Computed values

Q: What does r2SCAN give for NaKH4N2 (Pm) (1.5 GPa)?
A: The average volume per atom is 11 A^3/atom.

Q: What does PBE give for Pb3Ag (Pm-3m)?
A: The average volume per atom is 28 A^3/atom.

Q: What does SevenNet-0 (machine-learned potential) give for LiSbS2 (C2/c) (uniaxially strained by +0.8% along [010])?
A: The average volume per atom is 22 A^3/atom.

Q: What does PBE give for CoRu3Si8 (Cmmm)?
A: The average volume per atom is 14 A^3/atom.

Task: estimate the r2SCAN+rVV10 result for B2 MgAg (Pm-3m).
Answer: average volume per atom 18 A^3/atom
Experimentally, it has a volume of 17.64 Å³/atom (diffraction).

Task: estimate the PET-OMat-S (machine-learned potential) result for NaSb (P63/mmc) (relaxed from the NiAs structure type).
Answer: average volume per atom 29 A^3/atom
Experiment gives NaSb (P21/c) a volume of 29.80 Å³/atom (diffraction).

Task: estimate the PBE+U result for CoGa2O4 (Fd-3m).
Answer: average volume per atom 11 A^3/atom

Q: What does PBE+U give for CuCoGeO4 (Imma)?
A: The average volume per atom is 11 A^3/atom.

Q: What does PBE give for ZrN (P63/mmc) (+1.5% biaxial strain in the (10-10) plane)?
A: The average volume per atom is 12 A^3/atom.
As measured, unstrained ZrN (Fm-3m) has a volume of 11.99 Å³/atom (diffraction).

Task: estimate the PBE result for 2H-ZnSe.
Answer: average volume per atom 24 A^3/atom
In experiments on it, the volume is 22.39 Å³/atom (diffraction).

Q: What does PBE give for Ge2SnN4 (R3m)?
A: The average volume per atom is 11 A^3/atom.

Task: estimate the r2SCAN result for Pb2TiSnO6 (Pmm2).
Answer: average volume per atom 13 A^3/atom